compound; symmetry; case; method; remark; result; expt.
Cu2GeSSe2; Cm; -; r2SCAN; -; "calculated largest energy gap near the Fermi level 0.306 eV; calculated HOMO-LUMO gap 0.306 eV"; -
Ba₃CaTe₄; Cmmm, No. 65; neutral Ca self-interstitial, 32-atom simulation cell; HSE06; -; "calculated largest energy gap near the Fermi level 2.181 eV; calculated HOMO-LUMO gap 0.000 eV"; -
YVO4; I41/amd; -; HISS; -; "calculated largest energy gap near the Fermi level 5.311 eV; calculated HOMO-LUMO gap 5.311 eV"; band gap = 3.8 eV
MgCd₂ZnO₄; Cm, No. 8; neutral Cd vacancy defect (site 4 of 4), 32-atom simulation cell; LDA; -; "calculated largest energy gap near the Fermi level 0.543 eV; calculated HOMO-LUMO gap 0.000 eV"; -
SnGe₇Se₃Te₅; Pm, No. 6; neutral Ge vacancy defect (site 1 of 7), 32-atom simulation cell; HSE06; -; "calculated largest energy gap near the Fermi level 0.531 eV; calculated HOMO-LUMO gap 0.000 eV"; -
Rb₂NaScBr₆; I4/m, No. 87; -; revM06; -; "calculated largest energy gap near the Fermi level 6.545 eV; calculated HOMO-LUMO gap 6.545 eV"; -
pyrite-type CoPS; -; -; DD-RSH-CAM; -; "calculated largest energy gap near the Fermi level 2.343 eV; calculated HOMO-LUMO gap 2.343 eV"; CoPS (pyrite-type derivative, tetragonal): band gap = 0.4 eV (298 K)
Mg₄Cd₄S₂AsTe₅; P1, No. 1; close dopant pair; PBEsol; -; "calculated largest energy gap near the Fermi level 1.035 eV; calculated HOMO-LUMO gap 1.035 eV"; -
K4InBr5; I4/m; S substituting for Br (next to 2 In and 4 K), 1 in 20; r2SCAN0; -; "calculated largest energy gap near the Fermi level 2.292 eV; calculated HOMO-LUMO gap 1.739 eV; net spin magnetisation per cell 1 μ_B; largest single-site spin moment (m_max) 0.191 μ_B"; -
Hg2InAlCl4; Cm; Ga substituting for In, 1 in 4; DSH+SOC; -; "calculated largest energy gap near the Fermi level 1.620 eV; calculated HOMO-LUMO gap 1.620 eV"; -
SrTiO₃; R-3c, No. 167; Ba on the Sr site, 1/8 substitution; DD-RSH-CAM+SOC; -; "calculated largest energy gap near the Fermi level 4.432 eV; calculated HOMO-LUMO gap 4.432 eV"; undoped SrTiO3 (cubic perovskite, Pm-3m): band gap = 3.2 eV
In₅Al₃P₇Sb; Pm, No. 6; neutral Al-on-In antisite (site 2 of 5), 32-atom simulation cell; r2SCANh; -; "calculated largest energy gap near the Fermi level 1.643 eV; calculated HOMO-LUMO gap 1.643 eV"; -
Li2CdSiO4; Pmn21; B substituting for Si, 1 in 4; N12-SX; -; "calculated largest energy gap near the Fermi level 2.746 eV; calculated HOMO-LUMO gap 1.503 eV; net spin magnetisation per cell 1 μ_B; largest single-site spin moment (m_max) 0.501 μ_B"; -
KCa2O6I; R3; neutral Ca vacancy (site 1 of 2), 40-atom cell; BLYP; -; "calculated largest energy gap near the Fermi level 2.500 eV; calculated HOMO-LUMO gap 0.000 eV"; -
CsNaPH; P3m1, No. 156; Ge on the P site, Ge doping level: 11.1%; PBEsol; -; "calculated largest energy gap near the Fermi level 0.485 eV; calculated HOMO-LUMO gap 0.000 eV"; -
SnGe₃Se₈; C2, No. 5; Te on the Se site (site 4 of 4), 1/24 substitution; HSE06; -; "calculated largest energy gap near the Fermi level 2.324 eV; calculated HOMO-LUMO gap 2.324 eV"; -
hexagonal LaH₃O₃; -; neutral Li in an interstitial position, 28-atom simulation cell; r2SCAN; -; "calculated largest energy gap near the Fermi level 3.261 eV; calculated HOMO-LUMO gap 0.589 eV"; -
MgCd3SeTe3; P3m1; neutral F interstitial, 32-atom cell; PBEsol; -; "calculated largest energy gap near the Fermi level 0.640 eV; calculated HOMO-LUMO gap 0.000 eV"; -
Cs2Li2HfSe4; C222; Rb substituting for Cs, 1 in 8; HISS; -; "calculated largest energy gap near the Fermi level 3.960 eV; calculated HOMO-LUMO gap 3.960 eV"; -
Ba₂SrIn₂As₄; P-1, No. 2; neutral As vacancy defect (3-fold site), 36-atom simulation cell; HSE06; -; "calculated largest energy gap near the Fermi level 0.273 eV; calculated HOMO-LUMO gap 0.000 eV"; -
ScAl₂N₃; Cm, No. 8; neutral F in an interstitial position, 36-atom simulation cell; B3LYP; -; "calculated largest energy gap near the Fermi level 3.145 eV; calculated HOMO-LUMO gap 1.897 eV; net spin magnetisation per cell 1 μ_B; largest single-site spin moment (m_max) 0.465 μ_B"; -
Ba3SSe2; C2/c; -; TM; -; "calculated largest energy gap near the Fermi level 2.011 eV; calculated HOMO-LUMO gap 2.011 eV"; -
CaZrSi2O7; C2; -; HSE06; -; "calculated largest energy gap near the Fermi level 6.622 eV; calculated HOMO-LUMO gap 6.622 eV"; -
RbCu2VS4; Ama2; Te substituting for S (next to 2 Cu and 1 V), 1 in 16; r2SCAN+D3(BJ); -; "calculated largest energy gap near the Fermi level 1.195 eV; calculated HOMO-LUMO gap 1.195 eV"; undoped RbCu2VS4 (Ama2): band gap = 1.45 eV (optical measurement)
monoclinic In₂Ge₂O₇; -; Te on the Ge site, 1/6 substitution; HSE06; -; "calculated largest energy gap near the Fermi level 2.595 eV; calculated HOMO-LUMO gap 2.595 eV"; undoped In2Ge2O7 (C2/m): band gap = 4.43 eV
Na₂B₂Se₇; P-1, No. 2; Sr on the Na site, 1/8 substitution; PBEsol; -; "calculated largest energy gap near the Fermi level 1.214 eV; calculated HOMO-LUMO gap 0.000 eV"; -
ilmenite-type ZnSnO₃; -; Na on the Zn site, 1/8 substitution; LDA; -; "calculated largest energy gap near the Fermi level 1.667 eV; calculated HOMO-LUMO gap 0.000 eV"; undoped ZnSnO3 (R-3): optical gap = 3.7 eV (at an unstated temperature, by optical absorption)
HfSn₃Se₈; P-1, No. 2; P on the Se site (site 1 of 4), 1/16 substitution; HISS; -; "calculated largest energy gap near the Fermi level 0.280 eV; calculated HOMO-LUMO gap 0.280 eV; net spin magnetisation per cell 1 μ_B; largest single-site spin moment (m_max) 0.432 μ_B"; -
palmierite-type Sr₃V₂O₈; -; Rb on the Sr site (6-fold site), 1/12 substitution; HSE06; -; "calculated largest energy gap near the Fermi level 3.430 eV; net spin magnetisation per cell 1 μ_B; largest single-site spin moment (m_max) 0.089 μ_B"; undoped Sr3V2O8 (R-3m): band gap = 3.75 eV (powder, UV-vis diffuse reflectance)
CaF2; Fm-3m; -; DD-RSH-CAM; -; "calculated largest energy gap near the Fermi level 13.56 eV; calculated HOMO-LUMO gap 13.56 eV"; band gap = 12.0 eV (fluorite)
C40 CrSi₂; -; Mg on the Si site, 1/18 substitution; DD-r2SCANH; doubtful: the moment doesn't fit the electron count, so bands are partly filled on this k-mesh; "calculated largest energy gap near the Fermi level 0.231 eV; calculated HOMO-LUMO gap 0.000 eV; net spin magnetisation per cell 1.25 μ_B; largest single-site spin moment (m_max) 0.462 μ_B"; undoped CrSi2 (P6222): band gap = 0.3 eV (approximate value)
LiMnSb; P4/nmm, No. 129; S on the Sb site, 1/8 substitution; SOGGA; -; "calculated largest energy gap near the Fermi level 0.269 eV; calculated HOMO-LUMO gap 0.000 eV"; -